DFT results

PET-MAD-S 1.6 (machine-learned potential) predicts that YAlN₂ (R-3m, no. 166) has an average volume per atom of 11.4 Å³/atom.

PBEsol+D3 gives Sr₃PbF₈ (Pm-3m, no. 221) an average volume per atom of 15.9 Å³/atom.

MACE-MPA-0 (machine-learned potential) predicts that MnCoPdFe (P4mm, no. 99) has an average volume per atom of 13.2 Å³/atom.

PET-OMat-S (machine-learned potential) gives LaYPt₄Ga₄ (P4mm, no. 99) (at 4 GPa) an average volume per atom of 18.7 Å³/atom.

SevenNet-0 (machine-learned potential) gives TaTiCN (R3m, no. 160) an average volume per atom of 10.5 Å³/atom.

r²SCAN+rVV10 gives NaPb₃ (P4/mmm, no. 123) an average volume per atom of 28.6 Å³/atom. When NaPb3 (Pm-3m) is measured, the volume is 29.13 Å³/atom (diffraction).

PBE gives InAuO (Cmme, no. 67) (at 12 GPa) an average volume per atom of 17.3 Å³/atom.

GFN1-xTB (tight binding) gives In₈P₃As₅ (Amm2, no. 38) (Amm2-type order, 54% pairs of dissimilar atoms) an average volume per atom of 27.4 Å³/atom.

vdW-DF gives ZrSn₄S₁₀ (P-3m1, no. 164) (+0.8% biaxial strain parallel to (0001)) an average volume per atom of 25.8 Å³/atom.

r2SCAN gives CaMgAsBr (Pmm2, no. 25) an average volume per atom of 32.5 Å³/atom.

SevenNet-l3i5 (machine-learned potential) gives CoPdGe2 (P21) (-1% biaxial strain in the (001) plane) an average volume per atom of 14.5 Å³/atom.

EAM (force field) predicts that L12 PdAu₃ (Pm-3m, no. 221) has an average volume per atom of 16.4 Å³/atom.

r2SCAN predicts that InGaSb₂ (Cm, no. 8) (ordered, space group Cm) has an average volume per atom of 32.0 Å³/atom.

r2SCAN predicts that Na₃LiNb₄O₁₂ (C2, no. 5) has an average volume per atom of 13.5 Å³/atom.

MACE-MPA-0 (machine-learned potential) gives La₂MnHfO₆ (P4/mmm, no. 123) (at 3 GPa) an average volume per atom of 13.3 Å³/atom.

PET-OMAD-S (machine-learned potential) gives Ni2B (I4/mcm) (-2% biaxial strain in the (100) plane) an average volume per atom of 8.3 Å³/atom. Measurements on unstrained Ni2B (I4/mcm) find a volume of 8.82 Å³/atom (diffraction).

PET-MAD-S 1.6 (machine-learned potential) predicts that RuSb₄ (P2₁/c, no. 14) has an average volume per atom of 25.3 Å³/atom.

PBEsol predicts that Fe3NiB4 (Imm2) (-1% uniaxial strain along [001]) has an average volume per atom of 7.7 Å³/atom.

PBE+SOC predicts that Na2F (P-3m1) has an average volume per atom of 20.0 Å³/atom.

r2SCAN predicts that Pb₂HfSnO₆ (P4/mmm, no. 123) has an average volume per atom of 13.8 Å³/atom.

PET-MAD-S 1.6 (machine-learned potential) gives Hf3AuZn2 (P-3m1) (+3% uniaxial strain along [0001]) an average volume per atom of 18.4 Å³/atom.

PET-OMat-S (machine-learned potential) gives wurtzite BN an average volume per atom of 6.0 Å³/atom. In the lab, BN (F-43m) shows a volume of 5.91 Å³/atom (diffraction).

PBEsol gives TaMn₂Al (Fm-3m, no. 225) an average volume per atom of 13.0 Å³/atom.

rigid-ion Morse (force field) gives Sn₂GeSiO₈ (Pm, no. 6) (-0.75% biaxial strain parallel to (001)) an average volume per atom of 10.3 Å³/atom.

non-SCC DFTB (tight binding) gives orthorhombic tridymite (SiO₂) (C222₁, no. 20) an average volume per atom of 13.9 Å³/atom. In experiments on it, the volume is 15.08 Å³/atom (diffraction).

PBEsol predicts that GaAlAs₂ (Pmn2₁, no. 31) has an average volume per atom of 22.8 Å³/atom.

LDA predicts that TlAuNAs (R3m, no. 160) (at 3 GPa) has an average volume per atom of 19.3 Å³/atom.

PET-OMat-S+D3(BJ) (machine-learned potential) predicts that NaRuO₂ (R-3m, no. 166) (-1.5% [0001] uniaxial strain) has an average volume per atom of 10.7 Å³/atom. In the lab, unstrained NaRuO2 (R-3m) shows a volume of 10.84 Å³/atom (diffraction).

PBEsol predicts that antiperovskite Ni₃GaC has an average volume per atom of 10.4 Å³/atom.

rigid-ion Morse (force field) gives MgZnTi₂O₆ (R3, no. 146) (+0.5% biaxial strain parallel to (0001)) an average volume per atom of 10.5 Å³/atom.

PBE predicts that Na₂Si₂O₅ (P4/mmm, no. 123) (-1% biaxial strain parallel to (100)) has an average volume per atom of 9.9 Å³/atom. Experimentally, unstrained Na2Si2O5 (P21/c) has a volume of 13.64 Å³/atom (diffraction).

PBE predicts that Ga₅AlN₆ (P31m, no. 157) (+1.5% biaxial strain parallel to (0001)) has an average volume per atom of 11.8 Å³/atom.